First-principles data

NiB (Cmcm)
functional: PET-OMat-S (machine-learned potential)
volume: 8.0 Å³ per atom
experiment: volume 8.02 Å³/atom (diffraction)

Sn$_{2}$Ge$_{2}$Se$_{3}$Te (Pm)
functional: rev-vdW-DF2
volume: 26.5 Å³ per atom

Pb$_{3}$S$_{2}$Se (Immm)
functional: DFT (PBEsol)
volume: 26.5 Å³ per atom

zinc-blende CdTe (F-43m)
functional: DFT-LDA
volume: 33.1 Å³ per atom
experiment: volume 34.01 Å³/atom (diffraction)

HfMoN$_{2}$O$_{2}$ (C2/m)
functional: SevenNet-l3i5 (machine-learned potential)
volume: 14.8 Å³ per atom

Pb$_{6}$Te$_{2}$SSe$_{3}$ (Cm)
functional: PET-OMAD-S (machine-learned potential)
volume: 30.2 Å³ per atom

Sc$_{10}$InGaN$_{12}$ (C2/m)
functional: DFT (PBE)
volume: 11.5 Å³ per atom

zinc blende InAs (F$\bar{4}$3m)
functional: PET-MAD-S 1.6 (machine-learned potential)
volume: 28.4 Å³ per atom
experiment: volume 27.79 Å³/atom (diffraction)

PdPt$_{7}$GeSi$_{7}$ (P1)
functional: PET-MAD-S 1.6 (machine-learned potential)
volume: 15.3 Å³ per atom

cubic perovskite KZnF$_{3}$ (Pm$\bar{3}$m)
functional: DFT (PBEsol)
volume: 13.2 Å³ per atom
experiment: volume 13.29 Å³/atom (diffraction)

SnGe$_{3}$Si$_{8}$ (Cm)
functional: PET-OMat-S (machine-learned potential)
volume: 22.3 Å³ per atom

YScInN$_{3}$ (Imm2)
functional: MACE-MPA-0 (machine-learned potential)
volume: 13.1 Å³ per atom

Ti$_{2}$AgIn (P4mm)
functional: DFT-LDA
volume: 17.0 Å³ per atom

WMoS$_{2}$Te$_{2}$ (Cm)
functional: r²SCAN+D3(BJ)
volume: 22.2 Å³ per atom

SrCaSnPbO6 (I-4)
functional: SevenNet-l3i5 (machine-learned potential)
volume: 14.2 Å³ per atom

Si$_{3}$Ge (C2)
functional: GFN1-xTB (tight binding)
volume: 20.8 Å³ per atom